monoclinic SnCdAg2Se4 in Pm | DFT-HSE06 | volume: 28.9 Å³/atom
cubic RhAsSe in P213, under biaxial strain of +0.75% in the (111) plane | DFT-HSE06 | computed band gap: 1.43 eV
CaF2 in Fm-3m, +3% biaxial strain in the (110) plane, other dimensions held | N12 | energy relative to the unstrained cell: 10.89 meV/atom | mean in-plane stress, positive in tension: 5.123 GPa
orthorhombic SbF3 in Cmcm | G0W0+BSE | binding energy of the lowest direct exciton: 0.785 eV | energy of the lowest bright exciton: 5.917 eV | refractive index at 589 nm with excitons: 1.809; vs lab value: SbF3 (Ama2): refractive index = 1.574 (at 589 nm, least principal value)
hexagonal ZrYB4 in P6/mmm, (1,1) superlattice | DFT-r2SCAN | energy of formation: -0.86 eV/atom
GaAl3As3P in R3m | DFT-r2SCAN | computed smallest direct gap: 1.721 eV
monoclinic TiSiTa2C4 in P2/m | HSEsol | volume: 10.0 Å³/atom
tetragonal ordered Hf0.5Ti1.5Zn in P4mm | PET-OMat-S (machine-learned potential) | energy of formation: -0.17 eV/atom
Cr2InB in P63/mmc | DFT-r2SCAN | net moment: 0.70 μB/atom
WC-type TaC | DFT-HSE06 | volume: 11.4 Å³/atom; vs lab value: TaC (Fm-3m): volume = 11.04 Å³/atom (diffraction)
tetragonal AlBaSr2 in P4mm | r2SCAN+SOC | volume: 45.6 Å³/atom
hexagonal YRbO2 in P63/mmc | DFT-r2SCAN | energy of formation: -3.01 eV/atom
tetragonal InRb2Br5 in P4/mmm | DFT-r2SCAN (remark: doubtful) | hole mass (harmonic mean over directions): 1.180 m_e
rhombohedral NbS2 in R-3m, under biaxial strain of -1.5% in the (0001) plane | rVV10 | volume: 19.9 Å³/atom
YTaAs in I4/mmm, +0.75% biaxial strain in the (001) plane | HSEsol | volume: 20.0 Å³/atom
hexagonal Ga3Pd2Sc3Si in P-62m | DFT-PBEsol (remark: without LO-TO splitting) | top optical phonon: 296 cm-1
trigonal BiSCl in P3m1, fixed BiSBr cell | r2SCAN+D3(BJ) | lowest optical phonon at the zone centre (negative if imaginary): 91.63 cm⁻¹
trigonal Mg2GeO4 in P-3m1 | DFT-PBEsol | mean electron mass: 0.37 m_e
Pt5InP in P4/mmm | WC (remark: doubtful: it includes the strain energy of another functional's geometry) | energy of formation: -0.46 eV/atom
orthorhombic ordered BaS0.25Se0.75 in Cmmm, under biaxial strain of -2.4% in the (100) plane | DFT-r2SCAN (remark: without LO-TO splitting) | top optical phonon: 191 cm-1
IrRhCu2 in P4mm | revTPSS | density of states within about 0.2 eV of the Fermi level: 0.831 states/eV per atom | mean Fermi velocity: 3.157 10⁵ m/s
monoclinic ZnNaCsO2 in C2/c | r2SCAN+D3(BJ) | energy of formation: -1.54 eV/atom
monoclinic Au4Tl2KRbTe4 in C2/m | DFT-r2SCAN | highest zone-centre vibration of the computed cell: 148.9 cm⁻¹ | energy of mixing from KTlAu2Te2 and RbTlAu2Te2 in the P-3m1 structure: 1.561 meV/atom
monoclinic HgCd2Se3 in Cc, under biaxial strain of +1.5% in the (001) plane | DFT-r2SCAN | volume: 29.6 Å³/atom